First-principles data

Crystal; Space group; Case; Method; Remark; Result; expt.
BiMoN3; #40; +2% uniaxial deformation along [100]; SevenNet-l3i5 (machine-learned potential); -; average volume per atom 16.3 Å³/atom; -
La2CoPtC; #123; -; MACE-MPA-0 (machine-learned potential); -; "Hill-averaged shear modulus GH 28.79 GPa; polycrystalline Young's modulus (Hill) 79.01 GPa; elastic stiffness c11 166.3 GPa; elastic stiffness c12 72.33 GPa; elastic stiffness c13 49.12 GPa; elastic stiffness c33 261.5 GPa"; -
Hf3CrN4; R-3m; -; SCAN+rVV10; -; magnetic moment per atom 0.25 Bohr magnetons per atom; -
ZrMn6GaPb5; P-6m2; on the lattice of ZrMn6GaGe5; PBEsol; -; "mean density of states in a window of roughly ±0.4 eV centred on EF 0.600 states/eV per atom; spin polarization near EF 20.92 %; largest local magnetic moment (spin contribution) 1.900 μ_B"; -
WSBr4 (tungsten thiotetrabromide); #2; -; mTASK; -; computed E_gap 2.04 eV; -
CePt; #63; -; PBEsol; -; average volume per atom 22.4 Å³/atom; volume = 23.78 Å³/atom (diffraction)
SrCo2Ga2; #70; -; PET-OMat-S (machine-learned potential); -; "Hill-averaged shear modulus GH 26.58 GPa; polycrystalline Young's modulus (Hill) 71.02 GPa; Poisson's ratio (Hill) 0.336; longitudinal acoustic velocity (polycrystalline average) 4.199 km/s; polycrystalline shear wave velocity 2.087 km/s; Debye temperature from elastic constants 262.4 K"; -
Fe2P2O7 (ferrous pyrophosphate); #14; -; PBEsol; -; largest local magnetic moment (spin contribution) 3.607 μ_B; -
CrTa4VB6; #10; -; HSE06; -; average volume per atom 11.0 Å³/atom; -
Ga8P4As3Sb; #156; -; r2SCAN; -; "absorption edge at α = 10 μm⁻¹ 2.546 eV; R(589 nm) 33.83 %; index of refraction n for 589 nm light 3.770; imaginary refractive index (589 nm) 0.186; index of refraction n for 193 nm light 1.371; imaginary refractive index (193 nm) 2.821"; -
Ba2LaTaO6; #148; (11-20) biaxial strain, ε = -1.5%; HSE06; doubtful: the cells may differ in a second way, such as a distortion that only some of them made, so their differences needn't come from the stated change; "shortest Ba nearest-neighbour distance 2.688 Å; distance from Ba to its farthest first-shell neighbor 2.766 Å; out-of-plane strain normal to (11-20) 1.319 %"; -
Ru4FeAl3; #123; -2.25% uniaxial deformation along [001]; rev-vdW-DF2; -; magnetic moment per atom 0.00 Bohr magnetons per atom; -